First-principles data

## Mn13Fe3 (space group Amm2)
SevenNet-0 (machine-learned potential) results
isotropic shear modulus μ (Hill approximation): 69.03 GPa
E_VRH: 190.5 GPa
Voigt-Reuss-Hill Poisson ratio ν_VRH: 0.380
longitudinal acoustic velocity (polycrystalline average): 6.450 km s⁻¹
transverse elastic wave velocity in the polycrystal: 2.842 km s⁻¹
Debye characteristic temperature from elastic data: 433.4 K

## Li14P2N6O3 (space group P-3)
DFT (PBEsol) results
atomic volume: 8.8 A^3/atom

## In4Hf2SnO12 (space group P1)
r2SCAN meta-GGA results
unit-cell edge length a: 6.196 Å
lattice parameter b: 6.256 Å
length of lattice vector c: 6.298 Å
density: 8.036 g/cc
mean nearest-neighbour distance: 2.077 Å

## Ca2Al2Te5 (space group P-3m1)
PBEsol+D3(BJ) results
atomic volume: 30.5 A^3/atom

## Cu2AgInTiSe4 (space group P-42m)
HSE06 hybrid DFT results
unit-cell edge length a: 5.997 Å
length of lattice vector c: 6.511 Å
density: 5.060 g/cc
mean nearest-neighbour distance: 2.517 Å

## Li2CdSTe (space group P3m1), +4.5% biaxial strain in the (0001) plane
HSE06 hybrid DFT results
electron effective mass: 0.17 mₑ

## SmCr2Si2 (space group I4/mmm)
HSE06 hybrid DFT results
remark: doubtful: the run may have ended in a false, metastable or unconverged electronic or spin state
total magnetic moment per atom: 1.11 μB/atom

## In3AlNP3 (space group Amm2)
DFT (PBEsol) results
atomic volume: 21.1 A^3/atom

## alpha-CF4 (space group C2/c)
HSE06+D3 results
atomic volume: 13.4 A^3/atom
experimental value: volume = 13.28 Å³/atom (diffraction)

## CaPbTeO6 (space group P312)
HSE06 hybrid DFT results
calculated minimum direct band gap: 3.645 eV
reciprocal of the direction-averaged inverse hole effective mass: 4.829 mₑ

## C6F8O4 (space group P-1), at 3 GPa
r²SCAN+D3(BJ) results
calculated bandgap energy: 3.27 eV

## ordered HgSe0.5Te0.5 (space group P-4m2), P-4m2 order with 67% unlike pairs
TM results
remark: doubtful: it includes the strain energy of another functional's geometry
E_rel (reference: P-4m2 ordering, 33% unlike pairs): 2.720 meV atom⁻¹

## ordered Cd0.75Hg0.25Se (space group Pm), -2.4% biaxial strain in the (100) plane
r2SCAN meta-GGA results
calculated minimum direct band gap: 0.519 eV

## HgZn2S2Se (space group P3m1)
MACE-MPA-0 (machine-learned potential) results
stiffness matrix element C44: 17.26 GPa
Voigt-Reuss-Hill Poisson ratio ν_VRH: 0.332
longitudinal acoustic velocity (polycrystalline average): 3.811 km s⁻¹
transverse elastic wave velocity in the polycrystal: 1.913 km s⁻¹
Debye characteristic temperature from elastic data: 223.4 K

## Hg5BeS3Se3 (space group P3m1)
N12 results
atomic volume: 25.5 A^3/atom

## SrMg2NiF8 (space group P2/m)
SOGGA results
largest on-site spin moment: 1.690 μB

## zinc-blende BeSe (space group F-43m)
r2SCAN meta-GGA results
electron effective mass: 0.35 mₑ

## Li6UO6 (space group R-3m), +1% biaxial strain in the (0001) plane
r2SCAN meta-GGA results
static εr: 6.8

## LaPdZn (space group Pnma), +2% uniaxial strain along [001]
SevenNet-l3i5 (machine-learned potential) results
remark: doubtful: it relaxed to a cell whose proportions differ from the given one's by over 8%
atomic volume: 22.0 A^3/atom

## FePd4Au (space group Pmmm), spins up-down-up-down
HSE06 hybrid DFT results
calculated bandgap energy: 0.00 eV

## HfSn3O8 (space group P2)
PBE0@PBE results
calculated minimum direct band gap: 4.876 eV

## Hf5Os4Co (space group P4/mmm)
DFT-LDA results
calculated bandgap energy: 0.00 eV

## Na4MgSi2Se6 (space group C2), -2% uniaxial strain along [100]
r2SCAN meta-GGA results
remark: doubtful
reciprocal of the direction-averaged inverse hole effective mass: 1.353 mₑ

## AgSb2Cl12 (space group P-1)
r²SCAN+D3(BJ) results
electronic density of states near the Fermi level (within about 0.4 eV): 0.301 states/eV per atom
isotropic shear modulus μ (Hill approximation): 8.56 GPa
E_VRH: 21.62 GPa
Voigt-Reuss-Hill Poisson ratio ν_VRH: 0.263